Calculated properties

According to r2SCAN, As2S2Te (space group No. 109) (remark: doubtful: it includes the strain energy of another functional's geometry) has a formation energy of 0.2 eV atom⁻¹. According to PBEsol, W3Nb3Al2C4 (space group No. 156) has a formation energy of -0.3 eV atom⁻¹. At the PBE level, NaAgO (space group No. 160) shows a formation energy of -0.5 eV atom⁻¹. At the r2SCAN level, a sheet of WMoTe4 shows a frequency of the lowest Γ-point optical mode (negative values denote imaginary frequencies) of 74.46 cm-1. At the SCAN level, Ir3NiSi4 (space group No. 6) shows a density of states within about 0.2 eV of the Fermi energy of 0.229 states/eV per atom. At the PBEsol level, CoCu2Ni (space group Cm) shows a formation energy of 0.1 eV atom⁻¹. According to PBE, an isolated sheet of NbSSe has a density of states within about 0.2 eV of the Fermi energy of 0.931 states/eV per atom and an in-plane ⟨Y2D⟩ of 84.90 N/m. According to LDA, Ge2Ga2O5 (space group No. 164) (at a pressure of 1 GPa) has a theoretical minimum direct band gap of 0.902 eV. At the PBEsol level, 3R-CuInO2 (remark: without LO-TO splitting) shows a maximum zone-center phonon frequency (no LO-TO splitting) of 655 cm-1. Measurements on CuInO2 (R-3m) find a highest zone-centre phonon of 678 cm⁻¹ (3-layer polytype, powder, Raman). According to AM05, TiCoNiSi6 (space group No. 156) (+1% strain applied along the [1-100] axis) (remark: doubtful: the average over energy may be far from the value at the Fermi level itself, and can even change the other way) has a density of states within about 0.2 eV of the Fermi energy of 0.254 states/eV per atom. According to PBE0, LuH2Cl (space group No. 191) has a theoretical minimum direct band gap of 2.803 eV. According to PBEsol+U, SrPbTi2O6 (space group No. 63) has a theoretical band-gap energy of 1.9 eV. When Pb0.5Sr0.5TiO3 (alloy) is measured, the optical gap is 3.55 eV (film). At the r2SCAN level, SnGeO4 (space group No. 65) shows a formation energy of -1.8 eV atom⁻¹. According to LDA, CsNaCl2 (space group R-3m) (-1.5% biaxial strain in the (0001) plane) has a theoretical minimum direct band gap of 4.549 eV. At the r2SCAN level, ZrW2MoN4 (space group No. 156) (+3% [11-20] uniaxial strain, lateral dimensions fixed) shows a mean distance to the closest neighbouring atom of 2.195 Å, a minimum distance from W to its nearest neighbors of 2.175 Å and a longest W bond length in the first coordination shell of 2.229 Å. According to revPBE, LaZn5 (space group No. 191) has a density of states within about 0.2 eV of the Fermi energy of 0.384 states/eV per atom. According to r2SCAN, WCu5 (space group P6322) (at 3 GPa) has a V/N of 12 Å³/atom. According to CHGNet 0.3.0 (machine-learned potential), an isolated sheet of HfMoTe4 (in-plane εxx = εyy = +1.6%) has a strain energy per atom of 2.124 meV/atom and a mean in-plane 2D stress (positive = tensile) of 0.548 N/m. According to rSCAN, BeSO4 (space group No. 82) (remark: doubtful: it includes the strain energy of another functional's geometry) has a formation energy of -2.0 eV atom⁻¹. In the lab, BeSO4 (I-4) shows a formation enthalpy of -288.05 kcal/mol, or -2.0818 eV/atom (α, 298 K). According to LDA, TiSnSe4 (space group P-3m1) has a total density of states (TDOS) at EF of 0.231 states/eV per atom. At the PBE level, CrNiO2 (space group P3m1) shows a V/N of 10 Å³/atom. According to GFN1-xTB (tight binding), wurtzite GaN (space group No. 186) (+1.8% shear, axes [0001] and [11-20]) has a strain energy per atom of 0.555 meV/atom and a shear stress σs of 0.760 GPa. At the PBEsol level, HfZrO4 (space group No. 59) ((001)-plane biaxial strain: +2%, cell clamped out of plane) (remark: doubtful) shows a hole effective mass (harmonic mean over directions) of 1.396 m_e. According to PBE, paraelectric LiNbO3 has a unit-cell edge length a of 5.223 Å, a lattice parameter c of 13.79 Å, a crystallographic density Dx of 4.520 g/cc and a mean distance to the closest neighbouring atom of 1.989 Å. In experiments on LiNbO3 (R-3c), a = 5.138, c = 13.499 Å (diffraction). In experiments on LiNbO3 (trigonal, R3c), the density is 4.64 g/cm³ (X-ray density). At the r2SCAN+rVV10 level, ZrSi3C2Ge2 (space group P3m1) (at 4 GPa) shows a density of states within about 0.2 eV of the Fermi energy of 0.266 states/eV per atom. At the LDA level, h-BN (space group P63/mmc) (-1% biaxial strain in the (0001) plane) shows an effective mass of electrons of 0.51 m_e. According to PBE, Mo5Ge3 (space group I4/mcm) (-1.6% biaxial strain in the (001) plane) has a unit-cell edge length a of 9.733 Å, a lattice parameter c of 5.059 Å, a crystallographic density Dx of 9.667 g/cc, a mean distance to the closest neighbouring atom of 2.552 Å, a minimum distance from Ge to its nearest neighbors of 2.530 Å and a longest Ge bond length in the first coordination shell of 2.863 Å. Experiment gives unstrained Mo5Ge3 (I4/mcm) a = 9.845, c = 4.965 Å (single crystal, single-crystal diffraction). At the PBE level, Ba2ZrTiO6 (space group No. 123) ((001)-plane biaxial strain: -2.25%, cell clamped out of plane) (remark: doubtful) shows a hole effective mass (harmonic mean over directions) of 1.226 m_e. According to PBE, Cu3AsS4 (space group Pmn21) (+1.6% biaxial strain in the (001) plane) has a V/N of 19 Å³/atom. Measurements on unstrained Cu3AsS4 (Pmn21) find a volume of 18.46 Å³/atom (diffraction). At the LDA level, PtAgRh3 (space group R3m) shows a theoretical band-gap energy of 0.0 eV. According to bond-order (force field), Cd2SeTe (space group No. 160) ((0001)-plane biaxial strain: +1%) has a strain energy per atom of 1.657 meV/atom and an average in-plane stress (tensile positive) of 0.834 GPa. According to PBE, ScIn2GaN4 (space group Cmmm) (+2.4% biaxial strain in the (001) plane, other dimensions held) has a mean distance to the closest neighbouring atom of 2.250 Å, a minimum distance from In to its nearest neighbors of 2.301 Å and a longest In bond length in the first coordination shell of 2.346 Å.